First-principles data

| compound | space group | case | method | remark | work function [eV] | measured |
|---|---|---|---|---|---|---|
| rhombohedral GaAlAsBi(11-20) surface | R3m, rhombohedral | d_slab = 6.5 Å | DFT (LDA) | - | 4.84 | - |
| hexagonal V2STe2(11-20) surface | P-6m2, hexagonal | d_slab = 3.8 Å | DFT-PBEsol | - | 5.07 | - |
| TiPdSi2 | Pmc21 | (010) surface, 9.6 Å film | DFT-PBE | - | 4.62 | - |
| dhcp Al(0001) surface | - | d_slab = 4.7 Å | DFT-PBEsol | - | 4.27 | Al (Fm-3m): work function = 4.25 eV (clean surface in vacuum) |
| ScS | - | (001) film, about 8 Å thick, with Y for the outermost Sc | DFT (LDA) | - | 2.61 | - |
| hexagonal CuBa(10-10) surface | P63/mmc, hexagonal | d_slab = 7.7 Å | DFT (r2SCAN) | - | 2.68 | CuBa (P63/mmc): work function = 2.5 eV |
| Y2C electride | R-3m | (11-20) surface, 9.0 Å film | DFT-PBE | - | 2.75 | Y2C (R-3m): work function = 2.9 eV (polycrystal, photoelectron spectroscopy) |
| Mn2BaP2 | - | (101) surface slab, t ≈ 11 Å, outermost P atoms replaced with Sb | DFT-PBEsol | - | 4.32 | - |
| tetragonal NbP(100) surface | I41md, tetragonal | d_slab = 10.0 Å | DFT-PBEsol | - | 4.61 | - |
| TaWSi4 | Cmmm | (010) surface, 15.9 Å film | r2SCAN+SOC | - | 4.29 | - |
| Sc4SSe3Te2 | - | bromine replacing tellurium (Br_{Te}) in a sheet, site fraction 1/4 | DFT (LDA) | doubtful | 5.45 | - |
| TaC | - | (110) film, about 9 Å thick, with V for the outermost Ta | DFT (r2SCAN) | - | 4.43 | - |
| SrNi2Ge2 | I4/mmm | (100) surface, 6.2 Å film | DFT-PBEsol | - | 3.65 | - |
| Ni2CuSn | Cmcm | (001) surface, 8.6 Å film | DFT-PBE | - | 4.65 | - |
| C11b Cr2Al | I4/mmm | (100) surface, 4.4 Å film | DFT (LDA) | doubtful | 3.89 | - |
| In3Sc | - | (111) surface slab, approximately 13 Å thick | DFT-PBE | - | 4.03 | - |
| orthorhombic NiPtSi2(100) surface | Pmn21, orthorhombic | d_slab = 3.5 Å | DFT-PBEsol | - | 4.68 | - |
| NiAs | - | (11-20) surface slab, t ≈ 7 Å, outermost Ni atoms replaced with Mn | DFT-PBE | - | 4.74 | - |
| hexagonal Mo3WN4(11-20) surface | P-6m2, hexagonal | d_slab = 7.1 Å | DFT-PBE | - | 4.40 | - |
| IrSi2 | - | (111) surface slab, t ≈ 10 Å, outermost Si atoms replaced with Al | DFT-PBEsol | - | 4.09 | - |
| cubic GaLiAu(110) surface | F-43m, cubic | d_slab = 14.9 Å | DFT-PBEsol | - | 3.36 | - |
| hexagonal TaN(10-10) surface | P63/mmc, hexagonal | d_slab = 5.0 Å | vdW-DF-C09 | - | 4.22 | TaN (phase not stated): work function = 4.3 eV (film, approximate, gate metal) |
| rock-salt VC(001) surface | - | d_slab = 16.5 Å | DFT-PBEsol | - | 4.31 | VC (Fm-3m): work function = 3.8 eV |
| FeB-type TiSi | Pnma | (010) surface, 5.4 Å film | DFT (LDA) | - | 4.34 | - |
| MnFe2Si | Fm-3m | (110) surface, 7.7 Å film | DFT (LDA) | - | 5.14 | - |
| Cs2IrCl6 | Fm-3m | (111) surface, 11.7 Å film | DFT-PBEsol | - | 5.59 | - |
| gamma-MoC(11-20) surface | P-6m2, hexagonal | d_slab = 7.3 Å | DFT (LDA) | - | 4.57 | MoC (phase not stated): work function = 3.8 eV |
| SnP | - | (100) surface slab, t ≈ 12 Å, outermost Sn atoms replaced with In | rev-vdW-DF2 | - | 4.77 | - |
| InNiPdSb | - | (100) surface slab, thickness ≈ 7 Å, indices referred to the ordered cell | DFT (r2SCAN) | - | 4.51 | - |
| Cr3S4-type Co3Se4(001) surface | - | d_slab = 15.8 Å | DFT-PBEsol | - | 5.07 | - |
| tetragonal Ti2CN(110) surface | P4/mmm, tetragonal | d_slab = 4.3 Å | PW91 | - | 3.14 | - |
| orthorhombic Pt2GeSi(010) surface | Pmc21, orthorhombic | d_slab = 6.1 Å | DFT (LDA) | - | 4.97 | - |